Computed values

BaLiBr$_3$ [R$\bar{3}$c, rhombohedral] was studied in r²SCAN+rVV10, where its mean atomic volume equals 27.9 Å3/atom.
Within r2SCAN, Cu$_2$Si$_2$O$_5$ [P$\bar{1}$, triclinic] is found to have a mean atomic volume of 14.8 Å3/atom.
Within PBE, Ga$_5$As$_3$Te$_3$ [Cm, monoclinic] is found to have a mean atomic volume of 27.4 Å3/atom.
Na$_2$CsAs [Fm$\bar{3}$m, cubic] was studied in r2SCAN, where its mean atomic volume equals 28.6 Å3/atom.
Within r²SCANh, ordered Cd$_{0.5}$Zn$_{0.5}$S [Pmc2$_1$, orthorhombic] is found to have a mean atomic volume of 22.3 Å3/atom.
Within r2SCAN, Ga$_3$Cs [I$\bar{4}$m2, tetragonal] is found to have a mean atomic volume of 26.0 Å3/atom. In experiments on it, the volume is 26.96 Å³/atom (diffraction).
Within r²SCAN+rVV10, TiAlCsO$_4$ [C2/m, monoclinic] is found to have a mean atomic volume of 18.0 Å3/atom.
Within r2SCAN, NiHfGe [P6$_3$mc, hexagonal] is found to have a mean atomic volume of 15.5 Å3/atom.
NiCuO$_2$ [P6$_3$/mmc, hexagonal] was studied in r2SCAN, where its mean atomic volume equals 10.3 Å3/atom.
LiSiO$_4$H$_3$ [P1, triclinic] was studied in r²SCAN+rVV10, where its mean atomic volume equals 9.1 Å3/atom.
Within r2SCAN, V$_5$O$_3$ [I4/mmm, tetragonal] is found to have a mean atomic volume of 10.8 Å3/atom.
Within r2SCAN, Mo$_2$Nb$_2$Ba$_3$O$_{12}$ [P4/mmm, tetragonal] is found to have a mean atomic volume of 13.7 Å3/atom.